First-principles data

formula & space group & system & method & remark & largest spin moment on one atom [μB] & experiment \\
\hline
Mg5S4Se & I-4m2 & P substituting for S (site 2 of 2), 12.5% P & r2SCAN & - & 0.322 & - \\
cubic WS$_3$ & Pm-3m & vanadium atom occupying a W lattice site, 1 in 8 & r2SCAN & - & 0.087 & - \\
Heusler FeCo2Ge & Fm-3m & - & PBEsol & - & 2.757 & - \\
alpha-TiCl3 & R-3 & sheet, 1 layer & HSE06 & - & 0.918 & - \\
orthorhombic HfCoSi & Imm2 & under -0.75% of biaxial strain in the (110) plane (on the ordered crystal's own axes) & PBEsol & - & 0.410 & - \\
BaPCl & Cc & S substituting for Cl, under -3% of biaxial strain in the (001) plane (on the ordered crystal's own axes), 12.5% S & PBEsol & - & 0.119 & - \\
B2 ScRh & - & neutral Rh antisite on the Sc site, 32-atom cell & LDA (VWN) & - & 0.001 & - \\
(001) epsilon-FeSi surface & P2$_1$3 & 11.1 Å film & r2SCAN & - & 2.508 & - \\
tetragonal Be$_2$SiGeAs$_4$ & I-4 & neutral missing As atom, 32-atom cell & PBE & - & 0.120 & - \\
triclinic Na$_4$FeO$_4$ & P-1 & - & PBEsol & - & 2.928 & ordered moment 3.36 μB (for Fe, 2 K, neutron powder diffraction) \\
LaNdH6 & R-3m & - & WC & - & 3.170 & - \\
tetragonal CoPtNi & P4/nmm & - & PBEsol & - & 1.748 & - \\
CoTiO3 & R-3 & (0001) surface, 14.0 Å film & PBE0 & - & 2.599 & - \\
Fe & Fm-3m & - & WC & doubtful & 0.000 & Fe (γ (fcc)): ordered moment 0.7 μB (for Fe, precipitates in fcc copper, 1.5-4.6 K, neutron diffraction) \\
monoclinic NiPS$_3$ & C2/m & - & rVV10 & - & 1.178 & ordered moment 1.05 μB (monoclinic layered honeycomb, for Ni, quoted from earlier experiment) \\
tetragonal CaCrF$_4$ & I4/mcm & - & BLYP & - & 3.035 & - \\
(110) cubic VPtSi surface & F-43m & 4.1 Å film & LDA & - & 1.058 & - \\
alpha-MoCl$_3$ & - & - & LDA & - & 1.162 & - \\
trigonal Sn$_3$N$_4$ & P31c & Ga atom occupying a Sn lattice site (site 1 of 2), 1 in 12 & r2SCAN & - & 0.288 & - \\
stannite-type Cu$_2$CoSnS$_4$ & - & - & r2SCAN+rVV10 & - & 2.247 & - \\
rhombohedral LiGdSe$_2$ & R-3m & - & r2SCAN & - & 6.771 & - \\
monoclinic VSn$_4$S$_{10}$ & C2/m & nanosheet, 2 layers & LDA & - & 0.959 & - \\
alpha-Sr$_2$VO$_4$ & - & - & HSE06 & - & 0.809 & - \\
rhombohedral CoSnO$_3$ & R32 & - & PBE & - & 2.455 & - \\
Sn$_3$SSe$_5$ & - & Sb atom occupying a Se lattice site (site 3 of 5) in a sheet, 1 in 15 & r2SCAN & - & 0.180 & - \\
GeCr$_2$SiSe$_6$ & - & nanosheet & PBE & - & 2.862 & - \\
CrSiTe$_3$ & - & Fe atom occupying a Cr lattice site in a sheet, 1 in 6 & r2SCAN & - & 3.323 & - \\
hexagonal NiCu & P-6m2 & - & PBE & - & 0.126 & - \\
(001) orthorhombic LiCu$_2$F$_5$ surface & Cmcm & 4.9 Å film & HSE06 & - & 0.791 & - \\
(101) tetragonal KFe$_2$As$_2$ surface & I4/mmm & 3.6 Å film & r2SCAN & doubtful: the k-mesh, or the interpolation on it, may be too coarse & 2.288 & - \\
MnSnO4 & P2/m & - & BLYP & - & 2.712 & - \\
monoclinic RbNaH$_2$O$_2$ & Pm & P atom occupying an O lattice site (5-fold site), under +1% of biaxial strain in the (001) plane (on the ordered crystal's own axes), 1 in 12 & PBE & doubtful & 0.082 & - \\